Q: What does HSE12+SOC give for the (1 0 0) surface plane of Li₂TlAsS₄ (No. 121) (d_slab = 9.9 Å)?
A: The ionization potential (IP) is 6.74 eV.

Q: What does HISS give for Mn3Ir2Se8 (C2/m) (remark: not the ground state)?
A: The mean density of states in a window of roughly ±0.4 eV centred on EF is 0.149 states/eV per atom, the spin polarization ratio near the Fermi energy is 97.79 % and the largest single-site spin moment (m_max) is 4.689 Bohr magnetons.

Q: What does DFT-PBEsol give for the (0 1 0) surface plane of ScBiS₂ (No. 15) (d_slab = 3.6 Å) (remark: doubtful)?
A: The work function Φ is 4.88 eV.

Q: What does DFT (LDA) give for Sr₂CaMgCu₄P₄ (No. 12) (remark: doubtful: it includes the strain energy of another functional's geometry)?
A: The E_f is -0.76 eV per atom.

Q: What does HSEsol give for TiNb10 (C2/m)?
A: The mean density of states in a window of roughly ±0.4 eV centred on EF is 1.207 states/eV per atom.

Q: What does hybrid DFT (HSE06) give for La₇Ir₂Te₂ (No. 44)?
A: The mean density of states in a window of roughly ±0.4 eV centred on EF is 0.757 states/eV per atom.

Q: What does HISS give for an ultrathin sheet of ordered SnS₁.₅Se₀.₅?
A: The ionization potential (IP) is 7.44 eV.

Q: What does DFT-PBEsol give for BaAg₂InSe₄ (No. 121)?
A: The mean atomic volume is 26.3 Å^3/atom.

Q: What does SOGGA11 give for a neutral Ga vacancy (next to 7 Rh and 1 Ru) in RuRh2Ga3 (P-3m1) (36-atom cell) (remark: doubtful)?
A: The mean density of states in a window of roughly ±0.4 eV centred on EF is 0.349 states/eV per atom.

Task: estimate the DFT (LDA) result for the (1 1 0) surface plane of ZrBi (No. 129) (d_slab = 11.2 Å).
Answer: mean density of states in a window of roughly ±0.2 eV centred on EF 0.569 states/eV per atom

Q: What does hybrid DFT (HSE06) give for the (0 1 0) surface plane of ordered Cd₀.₆Hg₀.₄S (No. 44) (d_slab = 10.3 Å)?
A: The electron affinity χ is 4.33 eV.

Q: What does hybrid DFT (HSE06) give for the (0 1 0) surface plane of Mo₂Si₃C₅ (No. 44) (d_slab = 22.9 Å)?
A: The mean density of states in a window of roughly ±0.2 eV centred on EF is 0.229 states/eV per atom.

Q: What does hybrid DFT (HSE06) give for the (0 0 1) surface plane of lithium oxide (No. 136) (d_slab = 4.6 Å)?
A: The E_surf is 1.28 J m-2.

Q: What does DFT-PBEsol give for PdPt₅B₄ (No. 5)?
A: The mean atomic volume is 12.1 Å^3/atom.

Q: What does DD-RSH-CAM+SOC give for a substitutional In impurity at the B site (site 3 of 3) in AlB₆N₇ (No. 5) (1-in-24 replacement)?
A: The calculated largest gap near EF is 6.026 eV and the calculated ε(lowest unoccupied) − ε(highest occupied) is 6.026 eV.

Q: What does TASK give for P substituting for O (site 2 of 3) in SrTa4O11 (P6322) (1 in 22)?
A: The net spin magnetic moment per cell is 1.011 Bohr magnetons and the largest single-site spin moment (m_max) is 0.414 Bohr magnetons.

Q: What does DFT (r2SCAN) give for the (1 0 1) surface plane of Z phase (NbCrN) (d_slab = 5.5 Å)?
A: The mean NN distance is 2.032 Å, the vertical distance between the film's topmost and bottommost nuclei is 4.734 Å and the shortest interatomic distance is 1.945 Å.

Experimentally, ZrS2 (P-3m1) has a bulk modulus of 32.7 GPa (powder, synchrotron XRD without pressure medium).
Task: estimate the GFN1-xTB (tight binding) result for ZrS2 (Fd-3m).
Answer: bulk modulus K 26 GPa

Task: estimate the DFT-PBEsol result for the (11-20) surface of SrPdSb (P63/mmc) (9.0 Å film).
Answer: work function Φ 4.03 eV

Q: What does DFT-PBEsol give for the (0 1 0) surface plane of Rb₂CuVS₄ (No. 70) (d_slab = 9.9 Å)?
A: The electron affinity χ is 3.96 eV.

Task: estimate the DFT (r2SCAN) result for BaPbHf₂O₆ (No. 225).
Answer: calculated bandgap energy 3.58 eV

Q: What does DFT (LDA) give for HfZr2Ti3Sn3 (Amm2) (remark: doubtful: it includes the strain energy of another functional's geometry)?
A: The E_f is -0.47 eV per atom.

Task: estimate the DFT (r2SCAN) result for the (112̄0) surface plane of Zr₃MoAl₂N₂ (No. 156) (d_slab = 4.8 Å).
Answer: work function Φ 3.37 eV

Q: What does hybrid DFT (HSE06) give for a neutral Sc-site vacancy in ScZrRh₆ (No. 123) (cell size N_atoms = 32)?
A: The mean density of states in a window of roughly ±0.4 eV centred on EF is 0.608 states/eV per atom.

Task: estimate the DFT-PBEsol result for LaIrPdGa2 (P4/nmm).
Answer: mean density of states in a window of roughly ±0.2 eV centred on EF 0.811 states/eV per atom

Q: What does r2SCAN+rVV10 give for a neutral O-site vacancy (next to 2 Al and 1 Fe) in FeAlO₄ (No. 109) (cell size N_atoms = 36) (remark: not the ground state)?
A: The calculated ε(lowest unoccupied) − ε(highest occupied) is 0.000 eV.

Q: What does vdW-DF give for a neutral O-site vacancy (site 2 of 3) in VIrO₅ (No. 15) (28-atom supercell, referenced to the pure elements) (remark: doubtful: it includes the strain energy of another functional's geometry)?
A: The formation energy is 3.08 eV.

Q: What does DFT (r2SCAN) give for ordered MgAl₀.₅Ga₁.₅O₄ (No. 166)?
A: The E_f is -2.63 eV per atom.

Task: estimate the MACE-MPA-0 (machine-learned potential) result for the (110) surface of Nb5S2 (I4/mmm) (4.7 Å film).
Answer: E_surf 1.37 J m-2

Task: estimate the hybrid DFT (HSE06) result for the (1 0 0) surface plane of Rb₂CaCl₂I₂ (No. 139) (d_slab = 5.3 Å).
Answer: mean NN distance 3.001 Å, vertical distance between the film's topmost and bottommost nuclei 3.013 Å and shortest interatomic distance 2.624 Å

Task: estimate the HSEsol+SOC result for a neutral Hg-on-Zn antisite (site 2 of 3) in Hg₃Zn₃SeTe₅ (No. 6) (cell size N_atoms = 24).
Answer: calculated largest gap near EF 0.289 eV and calculated ε(lowest unoccupied) − ε(highest occupied) 0.289 eV

Task: estimate the r2SCAN+D3(BJ) result for ordered In₀.₇₅Ga₀.₂₅Se₀.₇₅S₀.₂₅ (No. 6).
Answer: effective mass of electrons 0.14 mₑ